Computed values

r2SCAN predicts that the hafnium zirconium nickel silicide Hf2ZrNi4Si4 (space group Immm) (uniaxial strain ε = -1% along [001]) has a volume of 13.9 Å³ per atom.

LDA gives tetragonal SrHfO3 (+1.5% strain along [110], no Poisson relaxation) a mean electron effective mass of 0.60 electron masses.

HSE06 predicts that Al7NP6 (space group I-4m2) has a calculated smallest direct gap of 2.215 eV.

WC predicts that Zn6S5Te (space group R3) has a calculated smallest direct gap of 1.818 eV.

OFR2 gives the Ru-Ni-Cu compound RuNi3Cu4 (space group Cmm2) (strained +3.38% in shear between [010] and [100]) a net magnetic moment of 0.16 μB per atom.

SCAN gives the Fe-Pt-Pd-Ni compound Fe2PtPdNi2 (space group P4/mmm) (remark: doubtful: it includes the strain energy of another functional's geometry) a formation energy of -0.14 eV per atom.

rev-vdW-DF2 predicts that SiH8 (space group I-4m2) (at 0.5 GPa) has a volume of 10.5 Å³ per atom.

optB88-vdW predicts that HgInTeI (space group P3m1) (biaxially strained by +1.6% in the (0001) plane, cell otherwise fixed) has a calculated band gap of 0.52 eV.

HSE06 predicts that Pd4SnSb (space group P4mm) has a calculated band gap of 0.00 eV.

HSE06+D3(BJ) gives GeP (space group Cmc21) (on the lattice of SiP) a calculated band gap of 1.54 eV. In experiments on unstrained GeP (C2/m), the band gap is 0.9 eV.

SevenNet-0 (machine-learned potential) gives the rubidium sodium tantalum sulfide Rb2NaTa3S9 (space group P-3m1) (remark: without LO-TO splitting) a highest zone-center phonon frequency of 375 cm⁻¹.

MACE-MPA-0 (machine-learned potential) gives Ti2SiWC4 (space group P3m1) (remark: without LO-TO splitting) a highest zone-center phonon frequency of 662 cm⁻¹.

PBEsol gives Au4Cu (space group I4/mmm) a density of states within about 0.2 eV of the Fermi level of 0.303 states/eV per atom.

r2SCAN predicts that CuGaOTe (space group P4/nmm) has a density of states within about 0.2 eV of the Fermi level of 0.417 states/eV per atom.

PET-OMat-S (machine-learned potential) predicts that Co5Cu2Al7 (space group Cmmm) has a volume of 12.1 Å³ per atom.

r²SCAN+rVV10 predicts that SnC2N2S2 (space group P-1) has a formation energy of 0.05 eV per atom.

HSE06 gives LiCuZnHfS4 (space group P222) (uniaxial strain ε = +2% along [010]) a volume of 20.8 Å³ per atom.

PBEsol gives the Ti-Co compound Ti5Co (space group Cmmm) (remark: doubtful) a density of states within about 0.2 eV of the Fermi level of 1.361 states/eV per atom.

PBEsol gives MgHg3Se2Te2 (space group Cmm2) (remark: doubtful: the gap is so narrow that the bands may be crossed or inverted) a calculated smallest direct gap of 0.037 eV.

PBEsol predicts that Sc2Sb4O8BrCl (space group I4/mmm) has a lowest optical phonon at the zone centre (negative if imaginary) of 74.90 cm⁻¹, a mean electronic relative permittivity of 6.966 and a long-wavelength refractive index (mean over directions) of 2.639.

HSE06 gives the barium strontium oxide BaSr3O3 (space group Ima2) a calculated band gap of 0.73 eV.

r2SCAN predicts that the Mg-Sn-Al compound Mg6SnAl (space group P4/mmm) has a volume of 21.3 Å³ per atom.

vdW-DF2 gives the Co-Ni compound Co2Ni (space group Pnma) a net magnetic moment of 1.25 μB per atom.

r2SCAN predicts that the strontium iridium oxide Sr2IrO4 (space group P4/mmm) (ε_biax = -1% in the (100) plane) has a largest spin moment on one atom of 1.673 μB, an energy relative to the unstrained cell of 2.090 meV/atom and a mean in-plane stress, positive in tension of -1.789 GPa. When unstrained Sr2IrO4 (tetragonal layered perovskite, I41/acd) is measured, the ordered moment is 0.208 μB (single crystal, for Ir, 4 K, single-crystal neutron diffraction).